DFT results

* Zn2SrP2 (P-3m1): HSE calculated band gap 1.46 eV; vs lab value: band gap 1.7 eV (powder, diffuse reflectance)
* BeVO6As (Cc): HSE calculated band gap 4.64 eV
* wurtzite ZnSe (P63mc): GGA-PBE calculated band gap 1.19 eV; vs lab value: band gap 2.8 eV (wurtzite, 300 K, direct)
* InTlF4 (Pmma): HSE calculated band gap 4.50 eV
* KCu3S2 (C2/m): HSE calculated band gap 1.53 eV; vs lab value: band gap 1.46 eV (powder, UV-vis absorption)
* KTiO2 (I-42d): r²SCAN+U magnetic moment 0.00 Bohr magnetons per atom
* Fe2NiLiF8 (P-1): r²SCAN+U formation enthalpy -2.62 eV atom⁻¹
* Pd2Rh2CoSr (Cmmm): r²SCAN magnetic moment 0.60 Bohr magnetons per atom
* Mg3Nd (P6_3/mmc): GGA-PBE atomic volume 26.6 A^3/atom; vs lab value: Mg3Nd (Fm-3m): volume 25.23 Å³/atom (diffraction)
* WVBa2O6 (Fm-3m): r²SCAN+rVV10 saturation magnetisation μ_0M_s 0.00 T
* AlBe2LiO4 (P-3m1): r²SCAN formation enthalpy -2.94 eV atom⁻¹
* Mn3SeS2 (Cmc2_1): a test of r²SCAN's magnetic order (no splitting calculated) average altermagnetic spin splitting (HSE06) 0.000 eV